Computed values

| formula | symmetry | case | functional | remark | result | lab value |
|---|---|---|---|---|---|---|
| HfSn3O8 | P-42m | at 6 GPa | SCAN | - | calculated direct gap Eg,dir 2.629 eV | - |
| SrPbSiGeO6 | Pmmm, orthorhombic | - | PBEsol | - | calculated direct gap Eg,dir 1.118 eV | - |
| YNbO4 | Cmmm, orthorhombic | - | r²SCAN | - | electron effective mass m* 0.89 m₀ | - |
| calcite-type ScBO3 | R-3c, rhombohedral | [0001]–[1-100] shear strain: +3.6% | revPBE | doubtful | electron effective mass m* 1.56 m₀ | - |
| KNaNiF4 | Fmm2, orthorhombic | (001) biaxial strain, ε = -1.5% | PBE | - | largest atomic spin magnetic moment 1.576 Bohr magnetons; strain energy 2.850 meV atom⁻¹; avg. in-plane stress (+ = tension) -1.786 GPa | - |
| ordered Ge0.3125Si0.6875 | Pm, monoclinic | (010) biaxial strain, ε = +2% | PBE | doubtful: the gap is so narrow that the bands may be crossed or inverted | calculated energy band gap 0.07 eV | - |
| MoS2 | - | atomically thin sheet, in-plane εxx = εyy = +0.8% | PBEsol | without LO-TO splitting | highest-frequency Γ mode without LO–TO splitting 469 1/cm | - |
| SnSi11 | P3m1, trigonal | - | GFN1-xTB (tight binding) | doubtful: the gap is so narrow that the bands may be crossed or inverted | calculated direct gap Eg,dir 0.456 eV | - |
| fcc Al | - | - | PBE | - | density of states within about 0.2 eV of the Fermi energy 0.414 states/eV per atom; mean Fermi speed 14.51 10⁵ m/s | - |
| CsRb2Co2F9 | P63/mmc, hexagonal | - | PBE+U | - | largest atomic spin magnetic moment 3.230 Bohr magnetons | - |
| ordered Si0.5Ge2.5N4 | I-4, tetragonal | - | TASK | doubtful | hole eff. mass (directional harmonic avg.) 1.393 m₀ | - |
| Ti3Co3PbSi2 | P-62m, hexagonal | - | SCAN | - | density of states within about 0.2 eV of the Fermi energy 0.720 states/eV per atom | - |
| ordered In0.5Ga0.5Se | R3m, rhombohedral | - | r2SCAN+D3(BJ) | - | electron effective mass m* 0.13 m₀ | - |
| ordered Sn0.5Ge0.5S | Pmn21, orthorhombic | in the unit cell of SnGeSe2 | rev-vdW-DF2 | - | mean distance to the closest neighbouring atom 2.542 Å; mean S-site bond distance (CN = 3) 2.601 Å | - |
| HfZr2GeO8 | Pmm2, orthorhombic | - | RPBE | doubtful: it includes the strain energy of another functional's geometry | E_f -2.78 eV per atom | - |
| Cd4SSeTe2 | Pmm2 | - | rVV10 | - | volume 27.0 Å^3/atom | - |
| rock-salt TiC | Fm-3m | at 2 GPa | r²SCAN | - | unit cell dimension a 4.322 Å; calculated density 4.926 g/cm^3; mean distance to the closest neighbouring atom 2.161 Å; minimum first-shell distance around C 2.161 Å; maximum first-shell bond length around carbon 2.161 Å; relative change in volume ΔV/V0 -0.753 % | TiC (face-centred cubic, Fm-3m) at ambient pressure: a = 4.328 Å, density = 4.93 g/cm³ (298 K) |
| Ni | Im-3m, cubic | - | r²SCAN | - | density of states within about 0.2 eV of the Fermi energy 1.233 states/eV per atom; mean Fermi speed 3.559 10⁵ m/s; spin polarization near the Fermi level -74.83 %; largest atomic spin magnetic moment 0.722 Bohr magnetons | Ni (Fm-3m): ordered moment = 0.62 μB (for Ni, neutron scattering) |
| RuCo5 | Amm2, orthorhombic | (100) biaxial strain, ε = +1.5% | PBEsol | doubtful | strain energy 7.244 meV atom⁻¹ | - |
| Ta4RuN5 | P-6m2 | - | r²SCAN | - | E_f -0.88 eV per atom | - |
| MnFePtNi5 | Pmm2, orthorhombic | - | PBE | - | density of states within about 0.2 eV of the Fermi energy 0.757 states/eV per atom; spin polarization near the Fermi level -25.80 %; largest atomic spin magnetic moment 3.288 Bohr magnetons | - |
| ordered In0.375Ga0.625N | Pm, monoclinic | - | GFN1-xTB (tight binding) | - | Hill-averaged shear modulus GH 41.00 GPa; aggregate Young's modulus Y (VRH) 106.9 GPa; ν_VRH 0.304; empirically predicted hardness HV 6.190 GPa; speed of sound (longitudinal, polycrystalline) 4.997 km/s; speed of sound (shear waves, polycrystal) 2.654 km/s | - |
| Al2H | R-3m, rhombohedral | - | PBE | - | calculated density 2.563 g/cm^3; mean distance to the closest neighbouring atom 2.120 Å; unit cell dimension a 2.859 Å; lattice constant c 15.10 Å; Al-site bond distance averaged over the first neighbor shell 2.120 Å | - |
| HfZr2NbO8 | P-4m2, tetragonal | at 4 GPa | PBE | doubtful | density of states within about 0.4 eV of the Fermi energy 0.251 states/eV per atom | - |